Computed values

Calculations on BaPtSn (#187) with TPSS yield a density of states within about 0.2 eV of the Fermi energy of 0.812 states/eV per atom.
Calculations on iron arsenide (#194) with DFT (PBE) (remark: not the ground state) yield a density of states within about 0.2 eV of the Fermi energy of 0.950 states/eV per atom, a Fermi-surface average of v<sub>F</sub> of 3.062 10⁵ m/s, an electron spin polarization in an energy window around E<sub>F</sub> of -36.28 % and a maximum local spin moment of 1.107 μB. Experimentally, FeAs (MnP type) has an ordered moment of 0.5 μB (for Fe, helical magnetic structure).
With WC, we obtain for hexagonal close-packed titanium a density of states within about 0.2 eV of the Fermi energy of 1.109 states/eV per atom and a Fermi-surface average of v<sub>F</sub> of 2.679 10⁵ m/s.
Calculations on KFe2As2 (I4/mmm) (+0.5% uniaxial strain along [100]) with DFT (r2SCAN) yield a density of states within about 0.2 eV of the Fermi energy of 0.610 states/eV per atom, an electron spin polarization in an energy window around E<sub>F</sub> of -29.61 % and a maximum local spin moment of 1.367 μB.
With DFT (PBEsol), we obtain for TiTa<sub>6</sub> (#148) (biaxially strained by +1.5% in the (0001) plane) a density of states within about 0.2 eV of the Fermi energy of 1.490 states/eV per atom and an average in-plane stress (tensile positive) of 3.569 GPa.
Calculations on CaZrCd<sub>4</sub>Sb<sub>4</sub> (#10) (biaxially strained by -1.5% in the (001) plane) with DFT (PBEsol) yield a density of states within about 0.2 eV of the Fermi energy of 0.390 states/eV per atom, a strain energy E<sub>s</sub> of 3.064 meV atom⁻¹ and an average in-plane stress (tensile positive) of -1.105 GPa.
With DFT-LDA, we obtain for Ga<sub>2</sub>SbF (#187) a density of states within about 0.2 eV of the Fermi energy of 0.215 states/eV per atom.
With rSCAN, we obtain for VNbC<sub>2</sub> (#187) (cell parameters taken from TaNbC<sub>2</sub>) a density of states within about 0.2 eV of the Fermi energy of 0.623 states/eV per atom and a Fermi-surface average of v<sub>F</sub> of 4.121 10⁵ m/s.
Calculations on CoRuGeSi (#99) (-3% (110) biaxial strain, out-of-plane dimension fixed) with DFT-LDA yield a density of states within about 0.2 eV of the Fermi energy of 0.656 states/eV per atom, a Fermi-surface average of v<sub>F</sub> of 2.476 10⁵ m/s, a strain energy E<sub>s</sub> of 41.28 meV atom⁻¹ and an average in-plane stress (tensile positive) of -19.41 GPa.
With DFT (r2SCAN), we obtain for ZrVSiN (#160) a density of states within about 0.2 eV of the Fermi energy of 0.544 states/eV per atom and a Fermi-surface average of v<sub>F</sub> of 3.183 10⁵ m/s.
Calculations on ZrTaSi<sub>2</sub> (#11) with DFT (PBE) yield a density of states within about 0.2 eV of the Fermi energy of 0.435 states/eV per atom.
Calculations on L12 Pd<sub>3</sub>Fe with RPBE yield a density of states within about 0.2 eV of the Fermi energy of 0.767 states/eV per atom, a Fermi-surface average of v<sub>F</sub> of 3.269 10⁵ m/s, an electron spin polarization in an energy window around E<sub>F</sub> of -43.27 % and a maximum local spin moment of 3.496 μB. In the lab, it shows an ordered moment of 2.7 μB (Cu3Au type, for Fe).
With DFT (PBEsol), we obtain for WPb<sub>2</sub> (#180) a density of states within about 0.2 eV of the Fermi energy of 0.699 states/eV per atom.
With RPBE, we obtain for B<sub>2</sub>NAs (#160) a density of states within about 0.2 eV of the Fermi energy of 0.047 states/eV per atom.
Calculations on L12 Ni<sub>3</sub>Fe (+2.4% (001) biaxial strain, out-of-plane dimension fixed) with DFT (PBEsol) yield a density of states within about 0.2 eV of the Fermi energy of 0.769 states/eV per atom, a Fermi-surface average of v<sub>F</sub> of 3.132 10⁵ m/s, an electron spin polarization in an energy window around E<sub>F</sub> of -60.56 %, a maximum local spin moment of 2.889 μB, a strain energy E<sub>s</sub> of 17.14 meV atom⁻¹ and an average in-plane stress (tensile positive) of 10.33 GPa. Experimentally, unstrained Ni3Fe (Pm-3m) has an ordered moment of 3 μB (for Fe, ordered alloy, approximate value, neutron scattering).
Calculations on the strontium tin ruthenium oxide Sr₂SnRuO₆ (I4/m) with DFT (PBE) yield a density of states within about 0.2 eV of the Fermi energy of 0.487 states/eV per atom, an electron spin polarization in an energy window around E<sub>F</sub> of -99.94 % and a maximum local spin moment of 1.205 μB.
Calculations on Ni2Al3 (P-3m1) (on the lattice of Pt2Al3) with PW91 yield a density of states within about 0.2 eV of the Fermi energy of 0.300 states/eV per atom.
Calculations on VMnB (#69) (cell parameters taken from NbMnB) with DFT (PBEsol) yield a density of states within about 0.2 eV of the Fermi energy of 0.934 states/eV per atom, an electron spin polarization in an energy window around E<sub>F</sub> of 28.22 % and a maximum local spin moment of 1.011 μB.
With DFT (r2SCAN), we obtain for Ta<sub>2</sub>S<sub>5</sub> (#10) a density of states within about 0.2 eV of the Fermi energy of 0.493 states/eV per atom and a relative total energy (C2/m phase taken as zero) of 57.99 meV atom⁻¹.
Calculations on VMoN<sub>2</sub> (#187) with RPBE yield a density of states within about 0.2 eV of the Fermi energy of 0.435 states/eV per atom and a Fermi-surface average of v<sub>F</sub> of 3.458 10⁵ m/s.
Calculations on ScIn2P2Sb (P-6m2) with DFT-LDA yield a density of states within about 0.2 eV of the Fermi energy of 0.396 states/eV per atom.
With DFT (PBE), we obtain for PtReS<sub>2</sub>Se<sub>2</sub> (#156) a density of states within about 0.2 eV of the Fermi energy of 0.784 states/eV per atom.
Calculations on Sr<sub>2</sub>PdMgO<sub>4</sub> (#123) with DFT (PBEsol) yield a density of states within about 0.2 eV of the Fermi energy of 0.432 states/eV per atom.
With DFT (PBE), we obtain for silver indium oxide (#166) (remark: doubtful) a density of states within about 0.2 eV of the Fermi energy of 0.081 states/eV per atom.
Calculations on Mn<sub>3</sub>Sn (#194) (magnetic ordering: ferromagnetic) with LAK yield a density of states within about 0.2 eV of the Fermi energy of 0.731 states/eV per atom, an electron spin polarization in an energy window around E<sub>F</sub> of -54.82 % and a maximum local spin moment of 3.960 μB. Measurements on Mn3Sn (P63/mmc) find an ordered moment of 3 μB (for Mn, by neutron diffraction).
Calculations on AuLi<sub>3</sub> (#225) with DFT (PBE) yield a density of states within about 0.2 eV of the Fermi energy of 0.330 states/eV per atom and a Fermi-surface average of v<sub>F</sub> of 7.230 10⁵ m/s.
Calculations on Ta<sub>2</sub>W<sub>2</sub>CN (#10) (+0.75% [100] uniaxial strain) with DFT (PBEsol) yield a density of states within about 0.2 eV of the Fermi energy of 0.443 states/eV per atom, a strain energy E<sub>s</sub> of 0.656 meV atom⁻¹ and a uniaxial stress (tension positive) of 2.173 GPa.
Calculations on hcp Re (P63/mmc) (+1.5% biaxial strain in the (0001) plane, other dimensions held) with DFT (PBEsol) yield a density of states within about 0.2 eV of the Fermi energy of 0.847 states/eV per atom, a strain energy E<sub>s</sub> of 18.75 meV atom⁻¹ and an average in-plane stress (tensile positive) of 12.97 GPa.
With r2SCAN+rVV10, we obtain for platinum ditelluride (#164) a density of states within about 0.2 eV of the Fermi energy of 0.388 states/eV per atom.
With DFT (PBEsol), we obtain for L1₁-ordered PtCu a density of states within about 0.2 eV of the Fermi energy of 0.423 states/eV per atom and a Fermi-surface average of v<sub>F</sub> of 7.412 10⁵ m/s.
Calculations on WMoRu<sub>6</sub> (#187) (uniaxially strained by +2% along [0001], zero transverse strain) with DFT (PBE) yield a density of states within about 0.2 eV of the Fermi energy of 1.085 states/eV per atom, a strain energy E<sub>s</sub> of 9.834 meV atom⁻¹ and a uniaxial stress (tension positive) of 11.01 GPa.
With DFT (r2SCAN), we obtain for MoCu (#123) a density of states within about 0.2 eV of the Fermi energy of 0.667 states/eV per atom and a Fermi-surface average of v<sub>F</sub> of 5.864 10⁵ m/s.